1. Ga$_{2}$Al$_{5}$Sb$_{7}$ in R3m, #160: r²SCAN lattice constant a 4.365 Å, lattice constant c 74.74 Å, density 4.551 g/cm³, mean distance to the nearest neighbour 2.669 Å
2. Ag$_{2}$InSeS$_{2}$ in Cc, #9: r²SCAN lattice constant a 7.191 Å, lattice constant b 12.53 Å, lattice constant c 7.101 Å, density 5.255 g/cm³, mean distance to the nearest neighbour 2.493 Å, β of the conventional cell 110.7 °
3. C$_{3}$Si$_{7}$ in Cm, #8, (001) plane strained biaxially by +1.6%: r²SCAN lattice constant a 11.61 Å, lattice constant b 3.352 Å, lattice constant c 8.325 Å, density 2.778 g/cm³, mean distance to the nearest neighbour 2.003 Å, shortest distance from C to its first shell of neighbours 1.890 Å
4. NiCo6Ag in P4/mmm, at 6 GPa: r²SCAN lattice constant a 3.571 Å, lattice constant c 7.083 Å, density 9.562 g/cm³, mean distance to the nearest neighbour 2.462 Å, shortest distance from Ag to its first shell of neighbours 2.525 Å, longest distance from Ag to its first shell of neighbours 2.591 Å
5. C10H10Br4 in P21/c, at 2 GPa: r2SCAN+D3(BJ) lattice constant a 6.525 Å, lattice constant b 9.688 Å, lattice constant c 8.702 Å, density 2.788 g/cm³, mean distance to the nearest neighbour 1.285 Å, shortest distance from Br to its first shell of neighbours 1.982 Å [experiment: C10H10Br4 (P21/c): a = 6.97, b = 9.88, c = 9.235 Å (single crystal, 298 K, single-crystal X-ray diffraction, on the paper's own axes)]
6. Fe$_{6}$In$_{2}$SnPb$_{3}$ in Imm2, #44, at 3 GPa: r²SCAN (remark: not the ground state) lattice constant a 5.337 Å, lattice constant b 9.134 Å, lattice constant c 9.253 Å, density 9.608 g/cm³, mean distance to the nearest neighbour 2.670 Å, shortest distance from In to its first shell of neighbours 2.669 Å
7. Ti$_{2}$Cr$_{2}$C$_{3}$ in R3m, #160: PBEsol lattice constant a 2.973 Å, lattice constant c 27.33 Å, density 5.615 g/cm³, mean distance to the nearest neighbour 2.004 Å
8. HfZr$_{2}$N in Cmc2$_{1}$, #36: r²SCAN lattice constant a 3.232 Å, lattice constant b 17.01 Å, lattice constant c 5.199 Å, density 8.711 g/cm³, mean distance to the nearest neighbour 2.241 Å, shortest distance from N to its first shell of neighbours 2.191 Å